At the r2SCAN meta-GGA level, arsenic replacing germanium (As_{Ge}) (site 2 of 2) in trigonal Pd2Ge (space group No. 157) (1 in 9) shows a density of states within about 0.4 eV of the Fermi level of 0.209 states/eV per atom.
According to r2SCAN meta-GGA, the (10-10) surface of FeAl6Si2 (space group P-62m) (5.8 Å film) has a surface energy of 0.9 J/m².
According to HSE06 hybrid DFT, tetragonal Sc5Pt4Sn (101) (space group No. 123) (12.8 Å film) has a calculated band gap of 0.0 eV.
At the EAM (force field) level, CoCu2 (space group P-6m2) shows a bulk modulus of 139 GPa.
At the HSE06 hybrid DFT level, Ba2F5 (space group Ibam) shows a bulk modulus of 57 GPa.
According to r2SCAN meta-GGA, orthorhombic ScTiNi (001) (space group No. 62) (14.7 Å film) has a surface energy of 1.9 J/m².
According to PET-OMat-S+D3(BJ) (machine-learned potential), monoclinic Cs5Na3Te8 (space group No. 8) (remark: doubtful: the cells may differ in a second way, such as a distortion that only some of them made, so their differences needn't come from the stated change) has a volume of 40 Å³ per atom.
At the DFT (PBEsol) level, cubic Ca3PCl3 shows a volume of 25 Å³ per atom. In experiments on it, the volume is 26.22 Å³/atom (diffraction).
At the r2SCAN meta-GGA level, orthorhombic PbCd2Te3 (space group No. 31) shows a lattice constant a of 4.602 Å, a lattice constant b of 15.93 Å and a lattice constant c of 6.291 Å.
According to SevenNet-0 (machine-learned potential), a neutral calcium vacancy (V_{Ca}) (next to 1 Ca, 3 La and 12 Ni) in rhombohedral Ca3LaNi8 (space group No. 160) (36-atom cell, from the pure elements) has a formation energy of 0.3 eV.
At the OFR2 level, MoRh3Al2 (space group P4/mmm) shows a density of states within about 0.2 eV of the Fermi level of 0.386 states/eV per atom.
According to DFT (PBEsol), tetragonal Pd7CuAs2 (100) (space group No. 139) (4.0 Å film) has a surface energy of 1.4 J/m².
According to r2SCAN meta-GGA, a neutral tin-on-platinum antisite defect (Sn_{Pt}) (site 1 of 2) in a sheet of SnPt3S8 (36-atom cell) has a calculated widest gap near the Fermi level of 1.825 eV and a calculated gap between filled and empty levels of 1.825 eV.
At the PET-OMat-S (machine-learned potential) level, FeRuP2 (space group C2) shows a shear modulus (Hill average) of 43.35 GPa, a Young's modulus (Hill average) of 120.5 GPa, an energy of mixing from RuP and FeP in the Immm structure of 52.35 meV/atom, a Poisson's ratio (Hill average) of 0.390, a longitudinal speed of sound in a polycrystal of 5.839 km/s and a transverse speed of sound in a polycrystal of 2.480 km/s.
At the r2SCAN meta-GGA level, monoclinic AlB3PAs3 (space group No. 6) shows a lattice constant a of 5.792 Å, a lattice constant b of 3.461 Å and a lattice constant c of 6.135 Å.
At the LAK level, orthorhombic TaNb3C2 (space group No. 26) shows a calculated band gap of 0.0 eV.
According to r2SCAN meta-GGA, trigonal B3P2As (11-20) (space group No. 156) (6.5 Å film) has an ionization energy of 5.8 eV.
According to DFT (PBEsol), inverse Heusler Fe2CoSi has a density of states within about 0.2 eV of the Fermi level of 0.412 states/eV per atom, a mean Fermi velocity of 4.063 10⁵ m/s, a spin polarisation near the Fermi level of 47.57 % and a largest spin moment on one atom of 2.627 μB.
At the WC level, Cu5Ge (space group C2/m) shows a density of states within about 0.2 eV of the Fermi level of 0.303 states/eV per atom.
According to r2SCAN meta-GGA, aluminum replacing germanium (Al_{Ge}) (site 1 of 2) in hexagonal Mn3Fe3Ge2 (space group No. 187) (1 in 6) has a density of states within about 0.4 eV of the Fermi level of 0.707 states/eV per atom, a spin polarisation near the Fermi level of -36.47 %, a net spin moment of the cell of 53.26 μB and a largest spin moment on one atom of 3.429 μB.
According to DFT (PBEsol), a neutral magnesium-on-gallium antisite defect (Mg_{Ga}) (site 1 of 2) in triclinic MgGa2Se2Te2 (space group No. 1) (35-atom cell, from the pure elements) has a formation energy of -0.1 eV.
According to r2SCAN meta-GGA, tetragonal V2Sn (space group No. 139) has a lattice constant a of 3.254 Å, a lattice constant c of 8.880 Å, a density of 7.793 g/cm³, a mean distance to the nearest neighbour of 2.641 Å and a shortest distance between two atoms of 2.567 Å.
At the HISS level, orthorhombic Mg2InSbN4 (space group No. 31) shows a calculated widest gap near the Fermi level of 3.159 eV and a calculated gap between filled and empty levels of 3.159 eV.
According to DFT (PBEsol), the (11-20) surface of Ba2Rh (space group P-3m1) (11.1 Å film) has a work function of 2.2 eV.
According to DFT (PBEsol), the (100) surface of SrCu2As2 (space group P4/nmm) (6.4 Å film) has a density of states within about 0.2 eV of the Fermi level of 0.445 states/eV per atom.
At the HSE06@PBE level, AgBi2S3Cl (space group P21/m) shows a calculated smallest direct gap of 1.979 eV.
According to rSCAN, tetragonal BaGaAl (100) (space group No. 129) (11.1 Å film) has a work function of 2.8 eV.
According to rev-vdW-DF2, orthorhombic Ca5MgZn2 (space group No. 69) has a density of states within about 0.4 eV of the Fermi level of 0.976 states/eV per atom.
At the rMS-RPBEl level, a neutral vanadium vacancy (Vac_{V}) (site 1 of 4) in trigonal HfV8Mo3 (space group No. 156) (36-atom cell, from the pure elements) (remark: doubtful: it includes the strain energy of another functional's geometry) shows a formation energy of 2.6 eV.
According to SevenNet-0 (machine-learned potential), rhombohedral CsO3Cl (11-20) (space group No. 160) (9.5 Å film) has a surface energy of 0.1 J/m².
According to HSE12s, orthorhombic Ir8Mg5CdSi2 (space group No. 38) has a volume of 14 Å³ per atom.
At the DFT-LDA level, phosphorus replacing sulfur (P_{S}) in trigonal CsAu3S2 (space group No. 164) (1 in 12) (remark: doubtful: it includes the strain energy of another functional's geometry) shows a substitution energy of 2.1 eV.